Relaxed structures from a DFT study of interstitial W in GeSe2 (I-42d)

They can include metastable forms and reference structures, such as a clean host or a free molecule. Learned potentials proposed many of the starting structures, and made any amorphous part.

A periodic cell (Ge16Se32W, charge +4), relaxed in r2SCAN+rVV10 with forces of up to 0.17 eV/Å left:
49
Lattice="-11.5864 0 0 0 -11.5864 0 -5.7932 -5.7932 9.6418" pbc="T T T"
Ge -5.724 -11.568 0.001
Ge -11.614 -0.153 0.071
Se -1.523 -6.908 1.064
Se -10.27 -10.133 1.193
Se -4.274 -10.111 1.168
Se -7.133 -7.135 1.193
Se -10.455 -4.413 1.246
W -1.081 -4.381 1.236
Se -4.183 -4.312 1.168
Se -7.125 -1.514 1.174
Se -1.496 -1.767 1.389
Ge -11.625 -8.545 2.333
Ge -5.725 -8.668 2.352
Ge -5.683 -2.891 2.404
Se -9.736 -13.029 3.381
Se -7.278 -10.066 3.477
Se -13.081 -10.006 3.473
Se -10.166 -7.099 3.491
Ge -12.016 -13.549 3.62
Se -4.335 -7.191 3.594
Se -7.076 -4.383 3.631
Se -4.299 -13.079 3.708
Se -12.819 -4.293 3.792
Ge -8.691 -8.583 4.655
Ge -2.909 -8.619 4.793
Ge -8.529 -2.955 4.815
Ge -3.11 -3.093 4.941
Se -10.231 -9.969 5.842
Se -4.276 -10.2 5.942
Se -13.03 -13.229 6.018
Se -7.214 -12.787 6.01
Se -7.235 -7.252 5.958
Se -13.066 -7.241 6.064
Se -10.035 -4.254 6.057
Se -4.464 -4.505 6.186
Ge -8.88 -11.365 7.106
Ge -14.332 -11.456 7.193
Ge -8.678 -5.851 7.202
Ge -14.507 -5.892 7.376
Se -10.099 -12.963 8.308
Se -7.011 -10.205 8.314
Ge -6.226 -12.548 8.434
Se -12.876 -10.04 8.388
Se -10.153 -7.251 8.376
Se -13.077 -15.976 8.515
Se -7.268 -16.079 8.554
Se -15.495 -13.036 8.556
Se -15.936 -7.392 8.57
Ge -11.482 -11.551 9.608

A periodic cell (Ge16Se32W, charge +2, net moment 2 μB), relaxed in r2SCAN+rVV10:
49
Lattice="-11.5864 0 0 0 -11.5864 0 -5.7932 -5.7932 9.6418" pbc="T T T"
Ge -0.068 -11.511 -0.001
Ge -5.94 -11.39 0.147
Ge -11.416 -5.999 0.16
Se -4.112 -4.223 0.932
Se -1.684 -1.572 0.948
Se -10.146 -4.283 1.147
Se -7.204 -7.216 1.248
Se -7.222 -1.486 1.175
Se -10.184 -10.153 1.279
Se -4.374 -10.138 1.367
Se -1.394 -7.239 1.39
Ge -11.726 -2.967 2.31
Ge -5.638 -2.829 2.306
Ge -5.825 -8.651 2.523
Ge -11.549 -8.718 2.576
Se -10.227 -13.037 3.393
Se -7.144 -4.353 3.366
Se -4.292 -13.005 3.624
Se -13.112 -4.39 3.583
Se -7.27 -10.127 3.698
Se -12.986 -10.154 3.769
Se -10.126 -7.234 3.776
Se -4.391 -7.242 3.751
Ge -8.664 -2.896 4.488
Ge -14.473 -14.487 4.835
Ge -14.5 -8.706 4.908
Ge -8.671 -8.685 4.97
Se -7.274 -13.023 5.716
Se -10.075 -4.308 5.743
Se -13.004 -13.06 6.02
Se -4.369 -4.307 6.022
Se -4.341 -10.198 6.073
Se -13.085 -7.223 6.087
Se -9.97 -9.892 6.7
Se -7.372 -7.493 6.71
Ge -8.696 -11.895 7.213
Ge -14.471 -11.663 7.247
Ge -8.675 -5.501 7.208
Ge -14.51 -5.721 7.254
Se -6.962 -10.532 8.217
Se -10.414 -6.88 8.196
Se -13.091 -15.807 8.453
Se -7.254 -15.736 8.483
Se -15.843 -13.179 8.484
Se -10.13 -13.22 8.502
Se -13.049 -10.209 8.455
Se -15.921 -7.144 8.506
W -8.676 -8.695 8.699
Ge -11.537 -11.63 9.617

A periodic cell (Ge16Se32W), relaxed in r2SCAN+rVV10 with forces of up to 0.12 eV/Å left:
49
Lattice="-11.5864 0 0 0 -11.5864 0 -5.7932 -5.7932 9.6418" pbc="T T T"
Ge -0.138 -11.452 0.023
Ge -5.838 -11.418 0.117
Ge -11.526 -5.972 0.096
Se -4.008 -4.279 0.864
Se -1.786 -1.56 0.902
Se -10.219 -4.302 1.146
Se -7.149 -1.5 1.16
Se -10.217 -10.091 1.292
Se -7.144 -7.245 1.251
Se -4.336 -10.14 1.42
Se -1.434 -7.246 1.405
Ge -5.625 -2.959 2.263
Ge -11.758 -2.888 2.267
Ge -11.557 -8.663 2.609
Ge -5.797 -8.667 2.559
Se -7.223 -4.431 3.333
Se -10.198 -13.006 3.353
Se -4.335 -13.059 3.608
Se -13.084 -4.368 3.576
Se -7.281 -10.115 3.713
Se -12.957 -10.117 3.836
Se -10.111 -7.189 3.789
Se -4.41 -7.227 3.815
Ge -8.663 -2.901 4.442
Ge -2.903 -2.915 4.803
Ge -14.496 -8.685 4.959
Ge -8.67 -8.661 5.016
Se -7.219 -13.093 5.641
Se -10.108 -4.199 5.754
Se -13.05 -13.069 6.007
Se -4.332 -4.334 6.043
Se -4.331 -10.197 6.102
Se -13.076 -7.226 6.158
Se -9.953 -9.893 6.712
Se -7.361 -7.486 6.743
Ge -8.65 -11.958 7.18
Ge -8.699 -5.451 7.194
Ge -14.481 -11.676 7.29
Ge -14.494 -5.715 7.334
Se -6.971 -10.437 8.168
Se -10.376 -6.942 8.176
Se -7.228 -15.654 8.438
Se -10.237 -13.318 8.352
Se -13.093 -15.787 8.535
Se -15.838 -13.19 8.537
Se -13.03 -10.244 8.481
Se -15.953 -7.102 8.563
W -8.664 -8.704 8.675
Ge -11.465 -11.688 9.574

A periodic cell (Ge16Se32W, charge -2), relaxed in r2SCAN+rVV10 with forces of up to 0.13 eV/Å left:
49
Lattice="-11.5864 0 0 0 -11.5864 0 -5.7932 -5.7932 9.6418" pbc="T T T"
Ge -11.502 -6.124 0.333
Se -1.688 -7.681 0.922
Se -4.417 -4.498 0.907
Se -10.282 -10.115 1.011
Se -7.116 -1.492 0.977
Se -4.445 -10.053 1.227
W -11.832 -3.843 1.324
Se -7.439 -7.172 1.495
Se -0.981 -1.545 1.554
Se -9.563 -3.908 1.777
Ge -9.89 -1.421 1.882
Ge -5.659 -2.91 2.237
Ge -11.818 -8.851 2.334
Ge -5.958 -8.729 2.492
Se -13.088 -4.654 3.191
Se -4.122 -13.077 3.286
Se -10.339 -7.403 3.527
Se -7.41 -10.253 3.591
Se -4.389 -7.357 3.641
Se -13.116 -10.322 3.651
Se -6.977 -3.991 3.856
Se -10.039 -12.572 4.247
Ge -2.817 -3.074 4.533
Ge -8.899 -8.824 4.834
Ge -2.97 -8.834 4.828
Ge -8.519 -14.126 5.095
Se -7.356 -7.265 5.77
Se -10.073 -4.263 5.775
Se -13.152 -13.135 5.895
Se -4.473 -10.315 5.904
Se -4.336 -4.379 5.883
Se -13.093 -7.391 6.035
Se -10.282 -9.95 6.319
Se -7.377 -12.867 6.667
Ge -8.752 -5.798 6.99
Ge -14.52 -5.821 7.111
Ge -14.632 -11.764 7.157
Ge -9.014 -11.474 7.924
Se -7.361 -15.957 8.243
Se -16.043 -7.285 8.172
Se -13.08 -15.931 8.31
Se -10.717 -13.265 8.264
Se -10.173 -7.182 8.294
Se -13.286 -10.28 8.424
Se -15.917 -13.216 8.491
Se -6.67 -10.028 8.657
Ge -5.925 -5.841 9.415
Ge -11.54 -17.273 9.514
Ge -11.862 -11.775 9.616

A periodic cell (Ge16Se32W, charge -2, net moment 2 μB), relaxed in r2SCAN+rVV10 with forces of up to 0.15 eV/Å left:
49
Lattice="-11.5864 0 0 0 -11.5864 0 -5.7932 -5.7932 9.6418" pbc="T T T"
Ge -6.035 -5.938 0.008
Ge -11.522 -5.99 0.398
Se -1.672 -7.611 0.941
Se -4.42 -4.45 0.992
Se -7.2 -1.542 0.982
Se -10.304 -10.287 1.068
Se -4.424 -10.077 1.199
Se -1.482 -1.484 1.193
W -11.737 -3.642 1.381
Se -7.402 -7.174 1.496
Ge -9.837 -1.839 1.768
Se -9.45 -4.226 1.936
Ge -11.818 -8.889 2.294
Ge -5.722 -2.91 2.293
Ge -5.922 -8.737 2.472
Se -4.23 -13.007 3.342
Se -13.013 -4.44 3.291
Se -10.338 -7.429 3.463
Se -13.154 -10.334 3.607
Se -7.379 -10.249 3.576
Se -4.387 -7.37 3.659
Se -6.951 -4.029 3.946
Se -9.967 -12.652 4.041
Ge -2.852 -2.949 4.542
Ge -8.905 -8.832 4.792
Ge -2.952 -8.843 4.828
Ge -8.515 -14.135 5.108
Se -7.391 -7.284 5.782
Se -4.299 -4.345 5.85
Se -10.085 -4.236 5.825
Se -13.118 -13.127 5.925
Se -4.441 -10.329 5.931
Se -13.081 -7.381 6.023
Se -10.307 -10.03 6.199
Se -7.352 -12.84 6.643
Ge -8.772 -5.797 7.014
Ge -14.503 -5.798 7.097
Ge -14.61 -11.756 7.217
Ge -8.971 -11.407 7.878
Se -16.05 -7.268 8.127
Se -7.307 -15.988 8.217
Se -13.094 -15.921 8.334
Se -10.66 -13.196 8.288
Se -10.234 -7.182 8.266
Se -13.235 -10.25 8.414
Se -15.897 -13.145 8.617
Se -6.569 -9.932 8.713
Ge -5.97 -5.919 9.436
Ge -11.578 -17.292 9.533

A periodic cell (Ge16Se32W, charge -4), relaxed in r2SCAN+rVV10 with forces of up to 0.16 eV/Å left:
49
Lattice="-11.5864 0 0 0 -11.5864 0 -5.7932 -5.7932 9.6418" pbc="T T T"
Ge -6.131 -5.788 0.037
Ge -5.656 -0.038 0.041
Ge -11.416 -6.109 0.302
Se -1.597 -7.695 0.857
Se -4.264 -9.821 0.986
Se -10.318 -10.406 1.095
Se -4.636 -4.227 1.073
Se -1.455 -1.695 1.133
Se -7.578 -1.443 1.091
W -11.621 -3.855 1.372
Se -7.366 -7.142 1.53
Ge -9.799 -2.156 1.924
Se -9.409 -4.494 2.188
Ge -11.812 -8.963 2.279
Ge -5.802 -8.728 2.358
Ge -5.992 -2.685 2.375
Se -12.945 -4.606 3.11
Se -4.47 -12.808 3.372
Se -10.354 -7.473 3.422
Se -7.318 -10.223 3.474
Se -13.163 -10.361 3.602
Se -4.366 -7.333 3.648
Se -9.967 -12.624 4.051
Se -6.924 -3.895 4.159
Ge -2.931 -2.902 4.398
Ge -8.838 -8.824 4.716
Ge -2.937 -8.817 4.801
Ge -8.566 -14.065 5.222
Se -7.347 -7.211 5.62
Se -13.193 -13.05 5.857
Se -4.434 -10.289 5.912
Se -4.307 -4.369 5.896
Se -10.093 -4.176 5.947
Se -13.078 -7.394 6.027
Se -10.25 -10.031 6.111
Se -7.41 -12.78 6.768
Ge -8.758 -5.849 6.972
Ge -14.456 -5.745 7.129
Ge -14.592 -11.727 7.195
Ge -8.998 -11.249 7.953
Se -7.292 -16.091 8.249
Se -15.972 -7.298 8.157
Se -10.176 -7.245 8.152
Se -12.961 -15.988 8.331
Se -10.749 -12.99 8.267
Se -15.817 -13.241 8.521
Se -13.416 -10.139 8.516
Se -6.427 -10.015 8.653
Ge -5.964 -6.055 9.456

A periodic cell (Ge16Se32W, charge -4, net moment 2 μB), relaxed in r2SCAN+rVV10 with forces of up to 0.14 eV/Å left:
49
Lattice="-11.5864 0 0 0 -11.5864 0 -5.7932 -5.7932 9.6418" pbc="T T T"
Ge -5.778 -5.886 0.054
Se -10.425 -10.344 0.954
Se -4.188 -10.117 1.113
Se -1.572 -7.347 1.105
Se -7.08 -1.407 1.086
Se -10.361 -4.312 1.218
Se -7.088 -7.29 1.409
Se -4.305 -4.456 1.402
Se -2.024 -1.568 1.52
Ge -11.737 -8.856 2.196
Ge -5.582 -8.815 2.453
Ge -11.782 -2.955 2.462
Ge -5.918 -2.834 2.527
Se -10.137 -7.442 3.235
Se -7.188 -10.286 3.416
Se -10.402 -13.093 3.661
Se -13.014 -10.182 3.707
Se -7.419 -4.181 3.674
Se -4.266 -7.353 3.805
Se -13.213 -4.351 3.755
Se -4.597 -12.985 3.883
Ge -8.72 -8.842 4.519
Ge -3.004 -14.409 4.92
Ge -14.323 -8.712 5.022
Ge -8.795 -14.272 5.218
Se -7.292 -7.23 5.497
Se -10.047 -10.355 5.693
Se -10.302 -4.637 5.823
Se -12.796 -7.094 5.884
Se -13.051 -12.972 6.007
Se -4.311 -4.353 6.128
Se -4.257 -10.172 6.178
Ge -8.758 -6.008 6.92
Se -6.935 -12.133 6.987
Ge -14.202 -5.609 7.216
Ge -14.462 -11.68 7.418
Ge -8.83 -10.911 7.754
Se -10.138 -7.741 8.105
Se -7.284 -16.303 8.209
Se -10.22 -12.89 8.246
Se -6.623 -8.697 8.317
Se -15.42 -7.167 8.357
Se -13.039 -15.643 8.54
Se -13.052 -10.167 8.618
Se -15.596 -13.193 8.796
Ge -5.924 -11.732 9.314
W -8.632 -8.946 9.423
Ge -11.427 -5.705 9.353
Ge -5.957 -6.378 9.462

A periodic cell (Ge16Se32W, charge -3, net moment 1 μB), relaxed in r2SCAN+rVV10 with forces of up to 0.13 eV/Å left:
49
Lattice="-11.5864 0 0 0 -11.5864 0 -5.7932 -5.7932 9.6418" pbc="T T T"
Ge -6.056 -5.913 0.015
Ge -11.53 -6.02 0.419
Se -1.686 -7.646 0.93
Se -4.465 -4.407 1
Se -10.299 -10.275 1.07
Se -7.236 -1.407 1.065
Se -4.348 -10.002 1.157
Se -1.496 -1.53 1.164
W -11.754 -3.709 1.409
Se -7.398 -7.173 1.509
Ge -9.852 -1.947 1.723
Se -9.457 -4.3 1.943
Ge -11.813 -8.894 2.288
Ge -5.77 -2.846 2.299
Ge -5.898 -8.755 2.437
Se -13.086 -4.481 3.283
Se -4.224 -12.997 3.356
Se -7.389 -10.253 3.537
Se -10.344 -7.426 3.467
Se -13.14 -10.33 3.618
Se -4.398 -7.373 3.662
Se -10.108 -12.714 4.041
Se -6.95 -3.964 3.988
Ge -2.846 -2.944 4.567
Ge -8.891 -8.832 4.776
Ge -2.945 -8.832 4.824
Ge -8.579 -14.094 5.098
Se -7.354 -7.276 5.721
Se -10.077 -4.247 5.842
Se -13.122 -13.084 5.935
Se -4.449 -10.305 5.918
Se -4.283 -4.346 5.89
Se -13.073 -7.379 6.021
Se -10.287 -10.026 6.193
Se -7.386 -12.832 6.644
Ge -8.739 -5.819 6.983
Ge -14.472 -5.792 7.134
Ge -14.63 -11.742 7.214
Ge -8.962 -11.374 7.906
Se -16.037 -7.276 8.113
Se -7.29 -16.025 8.225
Se -10.197 -7.209 8.202
Se -13.012 -15.929 8.317
Se -10.673 -13.158 8.286
Se -13.266 -10.233 8.427
Se -15.89 -13.149 8.61
Se -6.518 -9.947 8.706
Ge -5.951 -5.953 9.467
Ge -11.487 -5.736 9.546

A periodic cell (Ge16Se32W, charge +1, net moment 1 μB), relaxed in r2SCAN+rVV10 with forces of up to 0.10 eV/Å left:
49
Lattice="-11.5864 0 0 0 -11.5864 0 -5.7932 -5.7932 9.6418" pbc="T T T"
Ge -0.1 -11.493 0.049
Ge -11.461 -5.965 0.138
Ge -5.88 -11.376 0.154
Se -4.093 -4.258 0.865
Se -1.773 -1.551 0.925
Se -10.199 -4.248 1.13
Se -7.168 -7.237 1.246
Se -7.192 -1.47 1.168
Se -10.201 -10.121 1.315
Se -4.334 -10.144 1.429
Se -1.419 -7.218 1.39
Ge -5.637 -2.892 2.248
Ge -11.766 -2.903 2.296
Ge -5.798 -8.65 2.549
Ge -11.564 -8.673 2.596
Se -7.175 -4.422 3.257
Se -10.21 -13.047 3.415
Se -4.309 -13.072 3.603
Se -13.093 -4.393 3.585
Se -7.273 -10.099 3.716
Se -12.981 -10.122 3.805
Se -10.131 -7.195 3.783
Se -4.394 -7.22 3.793
Ge -8.616 -2.929 4.437
Ge -14.482 -2.937 4.827
Ge -14.508 -8.689 4.949
Ge -8.678 -8.654 5.002
Se -7.202 -13.08 5.626
Se -10.035 -4.291 5.739
Se -13.039 -13.053 5.987
Se -4.36 -10.193 6.092
Se -4.364 -4.325 6.052
Se -13.084 -7.24 6.158
Se -9.938 -9.861 6.747
Se -7.342 -7.469 6.725
Ge -8.666 -11.964 7.15
Ge -8.666 -5.486 7.232
Ge -14.488 -11.669 7.255
Ge -14.502 -5.714 7.312
Se -7 -10.487 8.226
Se -10.408 -6.877 8.186
Se -10.236 -13.312 8.346
Se -13.099 -15.786 8.513
Se -7.232 -15.707 8.482
Se -15.844 -13.171 8.52
Se -13.05 -10.243 8.471
Se -15.93 -7.121 8.556
W -8.641 -8.693 8.677
Ge -11.5 -11.699 9.555

A periodic cell (Ge16Se32W, charge +3, net moment 3 μB), relaxed in r2SCAN+rVV10:
49
Lattice="-11.5864 0 0 0 -11.5864 0 -5.7932 -5.7932 9.6418" pbc="T T T"
Ge -5.962 -11.367 0.161
Ge -11.409 -6.014 0.174
Se -4.156 -4.247 0.95
Se -1.633 -1.549 0.959
Se -10.114 -4.298 1.127
Se -7.253 -1.484 1.135
Se -10.225 -10.211 1.308
Se -7.155 -7.174 1.273
Se -4.386 -10.141 1.394
Se -1.4 -7.256 1.393
Ge -11.694 -2.992 2.296
Ge -5.678 -2.814 2.288
Ge -11.57 -8.73 2.59
Ge -5.802 -8.632 2.556
Se -10.221 -13.055 3.385
Se -7.152 -4.344 3.367
Se -4.294 -13.007 3.58
Se -13.108 -4.396 3.553
Se -12.981 -10.143 3.823
Se -7.266 -10.096 3.759
Se -10.117 -7.248 3.791
Se -4.377 -7.236 3.793
Ge -8.663 -2.893 4.494
Ge -2.894 -2.909 4.799
Ge -14.495 -8.697 4.961
Ge -8.681 -8.673 4.985
Se -7.261 -13.031 5.728
Se -10.081 -4.298 5.75
Se -13.02 -13.07 5.995
Se -4.359 -4.312 6.008
Se -4.346 -10.204 6.096
Se -13.065 -7.222 6.134
Se -10.004 -9.925 6.633
Se -7.348 -7.452 6.641
Ge -8.692 -11.908 7.195
Ge -14.479 -11.686 7.243
Ge -8.674 -5.474 7.198
Ge -14.501 -5.703 7.259
Se -6.987 -10.552 8.237
Se -10.385 -6.838 8.221
Se -13.023 -10.244 8.444
Se -13.099 -15.776 8.468
Se -7.267 -15.7 8.483
Se -10.111 -13.256 8.487
Se -15.85 -13.194 8.495
Se -15.951 -7.125 8.488
W -8.686 -8.693 8.66
Ge -5.876 -17.278 9.592
Ge -11.516 -11.668 9.564

A periodic cell (Ge16Se32W, charge -1, net moment 1 μB), relaxed in r2SCAN+rVV10 with forces of up to 0.21 eV/Å left:
49
Lattice="-11.5864 0 0 0 -11.5864 0 -5.7932 -5.7932 9.6418" pbc="T T T"
Ge -5.539 -11.573 0.039
Ge -5.557 -5.551 0.005
W -2.238 -2.396 0.47
Se -1.456 -7.306 1.022
Se -10.522 -10.565 1.063
Se -4.194 -9.908 1.121
Se -7.03 -7.022 1.179
Se -10.156 -4.563 1.324
Se -6.972 -1.461 1.26
Se -3.81 -4.202 1.368
Ge -11.963 -3.151 2.099
Se -2.543 -12.489 2.19
Ge -11.571 -8.781 2.193
Ge -5.673 -8.553 2.371
Ge -5.638 -2.944 2.513
Se -9.984 -7.337 3.233
Se -10.338 -13.186 3.28
Se -7.11 -10.123 3.432
Se -7.234 -4.345 3.566
Se -4.245 -7.134 3.655
Se -12.869 -9.967 3.767
Se -12.961 -4.455 3.921
Se -4.519 -13.159 4.097
Ge -8.639 -8.727 4.586
Ge -8.847 -2.854 4.605
Ge -14.386 -8.557 4.885
Ge -14.368 -14.58 5.053
Se -7.354 -12.989 5.846
Se -7.204 -7.266 5.768
Se -10.166 -4.456 5.807
Se -10.105 -10.072 5.869
Se -4.221 -10.129 5.972
Se -12.92 -13.026 6.116
Se -12.956 -7.208 6.174
Se -4.262 -4.369 6.286
Ge -8.619 -5.799 6.997
Ge -8.63 -11.421 7.122
Ge -14.368 -11.535 7.25
Ge -14.425 -5.844 7.454
Se -7.128 -16.081 8.203
Se -15.951 -13.009 8.247
Se -7.02 -9.945 8.346
Se -10.039 -12.846 8.357
Se -9.815 -7.385 8.446
Se -13.004 -10.045 8.494
Se -15.816 -7.377 8.528
Se -12.922 -15.974 8.595
Ge -6.246 -6.357 9.475
Ge -17.308 -11.626 9.592

A periodic cell (Ge16Se32W, charge -1, net moment 3 μB), relaxed in r2SCAN+rVV10 with forces of up to 0.21 eV/Å left:
49
Lattice="-11.5864 0 0 0 -11.5864 0 -5.7932 -5.7932 9.6418" pbc="T T T"
Ge -5.571 -11.611 0.135
W -2.235 -2.453 0.421
Se -10.549 -10.59 1.028
Se -1.432 -7.3 1.038
Se -4.189 -9.927 1.147
Se -6.96 -6.939 1.241
Se -3.844 -4.29 1.198
Se -10.1 -4.562 1.321
Se -7.001 -1.487 1.324
Se -2.471 -12.461 2.098
Ge -11.87 -3.079 2.057
Ge -11.57 -8.807 2.191
Ge -5.635 -8.546 2.399
Ge -5.68 -3.019 2.627
Se -9.945 -7.373 3.184
Se -10.42 -13.128 3.325
Se -7.068 -10.128 3.45
Se -7.487 -4.32 3.615
Se -4.218 -7.125 3.689
Se -12.849 -9.958 3.806
Se -13.025 -4.389 3.785
Se -4.517 -13.096 4.122
Ge -8.631 -8.748 4.573
Ge -9.019 -2.883 4.684
Ge -14.343 -8.531 4.918
Ge -14.38 -14.51 5.009
Se -7.409 -13.052 5.821
Se -7.246 -7.27 5.784
Se -10.088 -10.089 5.869
Se -10.354 -4.494 5.907
Se -4.153 -10.13 6.003
Se -12.886 -13.043 6.143
Se -12.909 -7.151 6.173
Se -4.23 -4.34 6.263
Ge -8.677 -5.777 6.959
Ge -8.593 -11.435 7.1
Ge -14.319 -11.546 7.279
Ge -14.402 -5.806 7.449
Se -7.169 -16.072 8.159
Se -15.888 -13.022 8.303
Se -9.974 -12.892 8.336
Se -6.993 -9.982 8.311
Se -9.86 -7.336 8.43
Se -12.926 -10.033 8.491
Se -15.812 -7.364 8.461
Se -12.914 -15.985 8.677
Ge -6.257 -6.349 9.399
Ge -17.273 -11.628 9.604
Ge -11.294 -11.387 9.578

A periodic cell (Ge16Se32W, charge -2), relaxed in r2SCAN+rVV10 with forces of up to 0.14 eV/Å left:
49
Lattice="-11.5864 0 0 0 -11.5864 0 -5.7932 -5.7932 9.6418" pbc="T T T"
Ge -5.76 -0.154 0.03
Ge -11.135 -5.637 0.44
Se -10.318 -9.925 1.023
Se -4.255 -4.475 1.111
Se -1.895 -0.826 1.12
Se -4.38 -10.185 1.221
Se -7.265 -7.242 1.238
Se -7.169 -1.616 1.317
Se -1.295 -6.994 1.369
Ge -12.187 -2.731 1.444
Se -9.528 -4.526 1.854
Ge -5.865 -8.759 2.397
Ge -5.644 -3.076 2.427
Ge -11.619 -8.622 2.514
Se -10.218 -12.38 3.221
W -10.659 -2.986 3.392
Se -7.322 -10.275 3.45
Se -13.057 -4.164 3.465
Se -4.287 -13.087 3.601
Se -13.131 -10.057 3.648
Se -4.425 -7.282 3.601
Se -10.106 -7.365 3.842
Se -6.793 -4.575 3.831
Ge -8.414 -2.923 4.561
Ge -14.432 -14.436 4.903
Ge -8.722 -8.995 4.915
Ge -2.962 -8.619 4.875
Se -10.457 -3.72 5.7
Se -7.242 -13.011 5.887
Se -10.218 -10.473 5.943
Se -4.351 -10.142 6.043
Se -12.99 -12.978 6.08
Se -13.113 -7.197 6.109
Se -4.303 -4.229 6.179
Se -7.241 -7.848 6.307
Ge -8.889 -6.015 6.72
Ge -14.457 -11.541 7.258
Ge -8.557 -11.588 7.409
Ge -14.519 -5.745 7.361
Se -7.446 -15.959 7.954
Se -10.213 -13.172 8.411
Se -12.972 -10.158 8.444
Se -10.267 -7.348 8.357
Se -15.955 -12.896 8.475
Se -16.078 -7.116 8.522
Se -13.03 -15.991 8.601
Se -6.739 -9.755 9.133
Ge -6.077 -17.104 9.425
Ge -11.556 -11.712 9.607

A periodic cell (Ge16Se32W, charge -2), relaxed in r2SCAN+rVV10 with forces of up to 0.16 eV/Å left:
49
Lattice="-11.5864 0 0 0 -11.5864 0 -5.7932 -5.7932 9.6418" pbc="T T T"
Ge -11.215 -11.476 0.041
Ge -5.777 -5.859 0.072
Se -10.083 -4.341 1.008
Se -1.299 -1.32 1.021
Se -7.309 -1.498 1.089
Se -4.368 -4.351 1.219
Se -4.44 -10.193 1.26
Se -9.849 -10.053 1.307
Se -7.212 -7.267 1.334
Se -1.23 -7.246 1.285
Ge -11.653 -2.965 2.223
Ge -5.801 -2.821 2.365
Ge -5.793 -8.758 2.521
Ge -11.412 -8.713 2.489
Se -10.191 -13.049 3.374
Se -7.414 -4.299 3.361
Se -4.354 -13.023 3.54
Se -12.932 -10.22 3.478
Se -13.122 -4.262 3.468
Se -4.193 -7.343 3.594
Se -7.219 -10.255 3.664
Se -9.973 -7.301 3.757
Ge -8.831 -2.892 4.652
Ge -14.305 -8.795 4.805
Ge -14.513 -14.514 5.042
Ge -8.589 -8.806 4.971
Se -12.83 -12.847 5.779
Se -10.415 -4.228 5.761
Se -7.359 -13.13 5.943
Se -4.197 -10.244 5.979
Se -5.439 -4.524 6.012
Se -10.143 -10.225 6.102
Se -12.817 -7.526 6.066
Se -6.798 -7.938 6.228
Ge -14.433 -5.751 6.72
Ge -14.299 -11.68 7.136
Ge -8.979 -5.425 7.194
Ge -8.754 -11.745 7.267
W -6.511 -5.828 7.467
Se -15.908 -7.262 8.222
Se -13.089 -15.949 8.303
Se -15.822 -13.16 8.266
Se -10.241 -7.091 8.321
Se -7.227 -10.379 8.466
Se -13.03 -10.24 8.523
Se -10.16 -13.157 8.551
Se -7.837 -15.648 8.721
Ge -11.714 -17.327 9.585
Ge -17.217 -11.728 9.558

A periodic cell (Ge16Se32W, charge -3, net moment 1 μB), relaxed in r2SCAN+rVV10:
49
Lattice="-11.5864 0 0 0 -11.5864 0 -5.7932 -5.7932 9.6418" pbc="T T T"
Se -4.506 -4.307 0.942
Se -1.414 -1.292 0.981
Se -4.598 -10.547 1.14
Se -7.315 -7.438 1.069
Se -9.953 -10.156 1.248
Se -10.095 -4.212 1.167
Se -1.169 -7.136 1.278
Se -7.516 -1.47 1.425
Ge -5.942 -8.929 2.33
Ge -11.725 -2.87 2.279
Ge -11.362 -8.656 2.404
Ge -5.877 -2.932 2.389
Se -13.049 -10.081 3.33
Se -4.458 -7.378 3.347
Se -13.307 -4.191 3.341
Se -10.299 -13.06 3.575
Se -10.035 -7.074 3.551
Se -4.547 -13.128 3.714
Se -7.326 -4.315 3.682
Se -7.353 -10.046 3.834
Ge -2.934 -8.705 4.591
Ge -8.839 -14.454 4.867
Ge -14.367 -14.29 5.028
Ge -8.662 -8.358 5.008
Se -4.321 -4.548 5.633
Se -10.299 -9.959 5.707
Se -4.264 -10.272 5.765
Se -13.081 -7.28 5.762
Se -10.164 -4.352 6.047
Se -7.616 -12.804 6.056
Se -7.278 -7.053 6.292
Se -12.286 -12.217 6.669
Ge -14.556 -5.857 6.991
Ge -14.371 -11.307 7.324
Ge -8.724 -5.54 7.74
Ge -8.989 -11.756 7.811
W -11.155 -10.178 8.031
Se -6.764 -15.578 8.206
Se -15.846 -12.976 8.22
Se -10.601 -7.663 8.175
Se -13.034 -16.14 8.272
Se -7.182 -10.258 8.442
Se -15.908 -7.197 8.397
Se -13.447 -9.65 8.727
Se -9.568 -13.688 9.132
Ge -11.424 -12.296 9.355
Ge -17.278 -17.173 9.518
Ge -17.196 -11.555 9.585
Ge -11.868 -6.193 9.56

A periodic cell (Ge16Se32W, charge -3, net moment 1 μB), relaxed in r2SCAN+rVV10:
49
Lattice="-11.5864 0 0 0 -11.5864 0 -5.7932 -5.7932 9.6418" pbc="T T T"
Ge -5.844 -11.419 0.052
Ge -11.635 -11.431 0.184
Ge -11.663 -5.665 0.896
Se -4.589 -4.409 0.881
Se -9.167 -3.834 0.968
Se -7.307 -1.367 1.063
Se -1.665 -7.455 1.224
Se -4.443 -9.94 1.274
Se -7.474 -7.143 1.339
Se -10.243 -9.956 1.393
Se -1.144 -1.375 1.575
Ge -5.864 -2.853 2.256
Ge -10.886 -2.749 2.297
Ge -5.945 -8.555 2.486
Ge -11.806 -8.685 2.651
Se -12.15 -4.589 3.002
Se -4.402 -13.123 3.498
Se -7.319 -10.062 3.688
Se -4.461 -7.136 3.674
Se -7.115 -4.272 3.707
Se -10.282 -7.237 3.835
Se -9.867 -12.893 3.855
Se -13.246 -10.134 3.893
Ge -3.265 -3.716 4.247
Ge -8.435 -14.359 5.035
Ge -8.816 -8.729 4.994
Ge -3.108 -8.575 5.03
Se -13.021 -14.253 5.495
Ge -14.428 -12.365 6.032
Se -7.293 -7.244 6.092
Se -13.275 -6.955 6.052
Se -9.988 -4.29 6.067
Se -10.138 -10.221 6.177
Se -4.715 -4.249 6.265
Se -4.717 -9.775 6.353
Se -7.24 -12.986 6.474
Ge -8.684 -5.787 7.328
Ge -14.718 -5.533 7.333
Ge -8.804 -11.59 7.836
Se -13.402 -10.561 7.839
Se -10.713 -13.21 8.134
Se -15.78 -13.045 8.164
Se -10.24 -7.131 8.482
Se -13.168 -15.783 8.585
W -15.855 -10.722 8.624
Se -16.036 -7.047 8.578
Se -7.434 -15.898 8.688
Se -6.653 -9.912 8.862
Ge -11.922 -11.703 9.429
